Simulation summary

TaNb$_{2}$C$_{3}$ (P$\bar{3}$m1) was studied in PBE, where its theoretical bandgap equals 0.00 eV. Within LDA, LiTlGe (F-43m) is found to have a theoretical bandgap of 0.00 eV. cubic perovskite potassium magnesium hydride was studied in vdW-DF-cx, where its theoretical bandgap equals 2.57 eV. KLiSe (P4/nmm) (+0.75% biaxial strain in the (110) plane) was studied in mBJ, where its theoretical bandgap equals 4.45 eV. Within PBEsol, WTaGe$_{2}$Si$_{2}$ (P4/mmm) is found to have a theoretical bandgap of 0.00 eV. Within PBE+SOC, WVGe$_{2}$Si$_{2}$ (P4/mmm) is found to have a theoretical bandgap of 0.00 eV. B2 TiRu (Pm$\bar{3}$m) (+3% isotropic strain within the (110) plane) was studied in r2SCAN, where its theoretical bandgap equals 0.00 eV. Experimentally, unstrained TiRu (B2, Pm-3m) has a band gap of 0 eV (a metal, no gap). Within revPBE, B1 lithium fluoride (+0.5% isotropic strain within the (111) plane) is found to have a theoretical bandgap of 9.32 eV. In the lab, unstrained LiF (Fm-3m) shows an optical gap of 12.6 eV (lowest exciton). Within PBE0, zinc-blende CdTe (F-43m) (at 2 GPa) is found to have a theoretical bandgap of 2.26 eV. Measurements on CdTe (F-43m) at ambient pressure find a band gap of 1.44 eV. Within HSE06@PBE, sodium nitrite (Imm2) is found to have a theoretical bandgap of 4.35 eV. Experimentally, it has an optical gap of 3.14 eV (single crystal, 298 K, approximate, optical absorption edge). AlCu (P4/nmm) (same cell size and shape as TiCu) was studied in PBE, where its theoretical bandgap equals 0.00 eV. Experimentally, unstrained AlCu (C2/m) has a band gap of 0 eV (metallic, no gap). ordered In$_{0.5}$Ga$_{0.5}$N (R$\bar{3}$m) (under biaxial strain of -3% in the (0001) plane, other dimensions fixed) was studied in PBE+D3, where its theoretical bandgap equals 0.79 eV. In the lab, In0.5Ga0.5N (alloy, wurtzite, P63mc) shows a band gap of 1.75 eV (film, 295 K, optical absorption). YGaN2 (P-4m2) (at 7.5 GPa) was studied in GW (G₀W₀@LDA), where its theoretical bandgap equals 1.43 eV. CaBe$_{2}$P$_{2}$ (P$\bar{3}$m1) (same cell size and shape as CaBe$_{2}$As$_{2}$) was studied in GW (G₀W₀@PBE), where its theoretical bandgap equals 1.73 eV. half-Heusler MgPtSb (F-43m) was studied in PBEsol, where its theoretical bandgap equals 0.00 eV. Within GW (G₀W₀@PBEsol), fluorite-type barium fluoride (under 8 GPa) is found to have a theoretical bandgap of 10.10 eV. When BaF2 (cubic fluorite, Fm-3m) at ambient pressure is measured, the band gap is 11.0 eV. TaGe (P6$_{3}$/mmc) was studied in PBE, where its theoretical bandgap equals 0.00 eV. lead(II) fluoride (Fm$\bar{3}$m) (under 10 GPa) was studied in PBEsol, where its theoretical bandgap equals 4.25 eV. As measured, PbF2 (cubic, Fm-3m) at ambient pressure has a band gap of 5.0 eV. tetragonal platinum monosulfide (-4.5% isotropic strain within the (001) plane) was studied in HSE06@PBE, where its theoretical bandgap equals 1.20 eV. Experiment gives unstrained PtS (tetragonal, B17, P42/mmc) an optical gap of 0.8 eV (polycrystal). rock-salt barium sulphide (under biaxial strain of +1.5% in the (111) plane, other dimensions fixed) was studied in PBE0, where its theoretical bandgap equals 3.98 eV. When unstrained BaS (rock salt, Fm-3m) is measured, the band gap is 3.8 eV (indirect). Be2C (Fm-3m) (+1.6% biaxial strain in the (001) plane, other dimensions held) was studied in PBE, where its theoretical bandgap equals 0.92 eV. Within PW91, Ti$_{2}$Cd (I4/mmm) (-0.8% isotropic strain within the (001) plane) is found to have a theoretical bandgap of 0.00 eV. Within r2SCAN, MoPt (Pmma) (+2.25% biaxial strain in the (010) plane) is found to have a theoretical bandgap of 0.00 eV. Within PBEsol, vacancy-ordered double perovskite cesium hexachloroplumbate(IV) (Fm$\bar{3}$m) is found to have a theoretical bandgap of 1.32 eV. zircon-type yttrium arsenate (I4$_{1}$/amd) was studied in HSE06@PBE, where its theoretical bandgap equals 5.71 eV. NaCl-type barium selenide (ε = -1.5% along [110], all other strain components zero) was studied in GW (G₀W₀@PBE), where its theoretical bandgap equals 3.03 eV. Experimentally, unstrained BaSe (NaCl structure, Fm-3m) has a band gap of 3.42 eV (2 K, indirect, X-Gamma). Within GW (G₀W₀@PBEsol), In$_{2}$AlSb$_{3}$ (I$\bar{4}$m2) is found to have a theoretical bandgap of 0.77 eV. Within HSE03, Sb$_{2}$AlNAs$_{2}$ (I$\bar{4}$m2) is found to have a theoretical bandgap of 0.00 eV. Li$_{2}$PtSb (F$\bar{4}$3m) was studied in r2SCAN, where its theoretical bandgap equals 0.00 eV. B2NP (P3m1) (-1.5% biaxial strain in the (0001) plane) was studied in r2SCAN (remark: doubtful: so small a gap may close between the k-points), where its theoretical bandgap equals 0.08 eV. tetragonal tin monophosphide was studied in r2SCAN, where its theoretical bandgap equals 0.00 eV. rutile SnO2 (P42/mnm) (at 12 GPa) was studied in HSE06@PBE, where its theoretical bandgap equals 3.35 eV. Measurements on SnO2 (P42/mnm) find a band gap of 3.7 eV (n-type).